When Ge13C (space group I-4m2, no. 119) (-1% biaxial strain parallel to (001)) is calculated with GFN1-xTB (tight binding), the cell volume per atom is 22.3 Å³/atom.
We ran LDA on AuGaTe2 (space group I-42d) (+2.4% uniaxial strain along [110]) and found that its cell volume per atom is 28.8 Å³/atom.
When SnSi3 (space group Imm2) is calculated with PET-OMat-S (machine-learned potential), the cell volume per atom is 23.8 Å³/atom.
When BaCdIn3 (space group I-4m2, no. 119) (-2% uniaxial deformation along [100]) is calculated with PET-MAD-S 1.6 (machine-learned potential), the cell volume per atom is 29.0 Å³/atom.
When MgO (Fm-3m) is measured, the volume is 9.34 Å³/atom (diffraction). We ran r²SCAN+D3(BJ)-ATM on magnesium oxide (space group P3m1, no. 156) and found that its cell volume per atom is 11.7 Å³/atom.
We ran PET-OMat-S (machine-learned potential) on Mg4IrPtAl2 (space group P-6m2, no. 187) and found that its cell volume per atom is 17.9 Å³/atom.
When MoCo (space group P4/mmm, no. 123) (+1% biaxial strain parallel to (001)) is calculated with PET-OMat-S (machine-learned potential), the cell volume per atom is 13.1 Å³/atom.
When K2CuBi (space group Cmcm, no. 63) is calculated with PET-MAD-S 1.6 (machine-learned potential), the cell volume per atom is 34.3 Å³/atom.
We ran rMS-RPBEl on Mg2SiGeSe6 (space group R3) (remark: doubtful: the cell isn't fully relaxed) and found that its cell volume per atom is 22.4 Å³/atom.
When Sr3CaAu (space group Pm-3m, no. 221) is calculated with PBEsol, the cell volume per atom is 44.2 Å³/atom.
We ran vdW-DF-C09 on CaLaGa4 (space group Imm2, no. 44) and found that its cell volume per atom is 21.7 Å³/atom.
We ran PET-OMat-S (machine-learned potential) on L12 Ni3Co (space group Pm-3m) (+0.8% biaxial strain in the (001) plane) and found that its cell volume per atom is 10.9 Å³/atom.